Formula; Space group; System; Theory; Remark; Result; observed
TiW3Al2C2; P3m1; -; DFT (PBEsol); -; "unit cell dimension a 2.991 angstrom; c lattice constant 13.53 angstrom; theoretical density 10.74 g/cm^3; average distance from each atom to its closest neighbor 2.265 angstrom; minimum nearest-neighbour distance 2.075 angstrom"; -
HfB2; Cmmm; -; DFT (PBE); -; "D(E) averaged from about 0.4 eV below to about 0.4 eV above E_F 0.092 states/eV per atom; intraband plasma frequency ω_p (isotropic average) 4.701 eV; bulk resistivity × MFP, directional mean 21.75 10⁻¹⁶ Ω m²"; -
SnTiS2Se2; P2/m; -; rev-vdW-DF2; -; D(E) averaged from about 0.4 eV below to about 0.4 eV above E_F 0.335 states/eV per atom; -
YB6 (yttrium hexaboride); Pm-3m; Sr_Y center, site fraction 1/8; r2SCAN meta-GGA; -; D(E) averaged from about 0.4 eV below to about 0.4 eV above E_F 0.114 states/eV per atom; -
Sc3AlN4; Pmmm; -; GW (G0W0@PBE); -; calculated VBM–CBM gap 1.22 eV; -
AgCu2Sn; Cmcm; -; PET-OMAD-S (machine-learned potential); -; formation energy per atom 0.02 eV atom⁻¹; -
AlCuCo; F-43m; Pb_Al center, site fraction 1/8; DFT (PBE); -; "unit cell dimension a 5.609 angstrom; average bond length at the dopant site (4 nearest neighbors) 2.535 angstrom; relative change in volume per atom 3.331 %"; -
CdPbSeTe; R3m; -; DFT (PBE); -; "unit cell dimension a 4.363 angstrom; c lattice constant 21.29 angstrom; theoretical density 7.467 g/cm^3; average distance from each atom to its closest neighbor 3.007 angstrom; minimum nearest-neighbour distance 2.930 angstrom"; -
PdBiSb; P-1; -; PET-OMat-S (machine-learned potential); -; "Voigt–Reuss–Hill shear modulus 15.38 GPa; polycrystalline Young's modulus (Hill) 42.22 GPa; ν_VRH 0.373; isotropic aggregate V_P 2.793 km s⁻¹; polycrystalline shear wave velocity 1.258 km s⁻¹; Debye temperature from elastic constants 144.7 K"; -
SnGeSi4O12; C2; -; WC; -; CBM effective mass 0.67 m_0; -
WNbS2Te2; Cm; sheet, 2 layers thick; r2SCAN+rVV10; -; D(E) averaged from about 0.2 eV below to about 0.2 eV above E_F 0.586 states/eV per atom; -
(100)-oriented MnNaSb surface; P4/nmm; film 6.5 angstroms in thickness; DFT (PBEsol); not the ground state; work function 3.16 eV; -
CuNiCo2; C2/m; -; DFT (PBEsol); -; "D(E) averaged from about 0.4 eV below to about 0.4 eV above E_F 1.037 states/eV per atom; spin polarisation near the Fermi level -68.04 %; maximum atom-resolved spin moment 1.687 μ_B; formation energy referenced to the R-3m phases of Ni3Cu and Co3Cu 20.68 meV atom⁻¹"; -
Pb3SSeTe; P3m1; -; PET-MAD-S 1.6 (machine-learned potential); -; "elastic stiffness constant C44 37.37 GPa; ν_VRH 0.286; isotropic aggregate V_P 3.154 km s⁻¹; polycrystalline shear wave velocity 1.727 km s⁻¹; Debye temperature from elastic constants 183.7 K"; -
ZrSiC2; R3m; -; DFT-LDA; -; calculated VBM–CBM gap 0.92 eV; -
WTaN2; Cm; -; PET-OMat-S (machine-learned potential); -; average volume per atom 12.5 Å³/atom; -
TiHfN; Cmmm; Va_N^0 center (next to 4 Hf and 2 Ti), 24-atom supercell; DFT (PBE); -; D(E) averaged from about 0.4 eV below to about 0.4 eV above E_F 0.567 states/eV per atom; -
PbSnSeTe; R3m; -; DFT (PBE); -; "unit cell dimension a 4.463 angstrom; c lattice constant 21.94 angstrom"; -
Pt3IrSi4; Pm; Co_Ir center, site fraction 1/4; PET-OMat-S (machine-learned potential); -; energy of substitution 0.48 eV; -
NbTaLu2O8; P2; Nb_Lu^0 center (site 2 of 2), 24-atom supercell, elemental reference states; DFT (PBEsol); -; ΔE_f 4.90 eV; -
Cd2BiSbGa2S8; C2; -; PBE+D4; -; harmonic mean of the directional hole effective masses 0.758 m_0; -
(010)-oriented Pt2Mo-type Ni2V surface; Immm; film 7.0 angstroms in thickness; DFT-LDA; -; D(E) averaged from about 0.2 eV below to about 0.2 eV above E_F 1.240 states/eV per atom; -
Cs2BrCl; Fm-3m; -; PBE+D3(BJ); -; incompressibility 16 GPa; -
(11-20)-oriented GaCu2Ba surface; R-3m; film 6.5 angstroms in thickness; SevenNet-l3i5 (machine-learned potential); -; γ_surf 0.64 J m⁻²; -
Bi2Sb2S3Te3; Cm; sheet, 2 layers; DFT-LDA; doubtful; valence band maximum below the vacuum level 5.94 eV; -
In5Ta6; P6_3/mmc; Pb_In center (next to 9 Ta), site fraction 1/20; PET-OMAD-S (machine-learned potential); -; energy of substitution 0.91 eV; -
CuPt-ordered Ga2PAs; R3m; Cd substituting for Ga (next to 3 As and 1 P), 1 in 14; DFT-LDA; doubtful: it includes the strain energy of another functional's geometry; energy of substitution 1.38 eV; -
(10-10)-oriented wurtzite aluminum phosphide surface; -; film 13.4 angstroms in thickness; DFT (PBEsol); -; valence band maximum below the vacuum level 5.70 eV; -
(010)-oriented NiPdGeSi surface; Pmn2_1; film 11.4 angstroms in thickness; DFT (PBE); -; "average distance from each atom to its closest neighbor 2.384 angstrom; slab thickness between the outermost nuclei 10.61 angstrom; minimum nearest-neighbour distance 2.292 angstrom"; -
(11-20)-oriented wurtzite cadmium telluride surface; -; film 9.2 angstroms in thickness; DFT (PBEsol); -; γ_surf 0.24 J m⁻²; -
SnHfGe4Si2O16; C2/m; -; DFT (PBE); -; calculated VBM–CBM gap 2.23 eV; -
(110)-oriented ZB gallium arsenide surface; -; film 10.2 angstroms in thickness; DFT (PBE); -; valence band maximum below the vacuum level 4.94 eV; ionisation energy 5.47 eV ((110) face)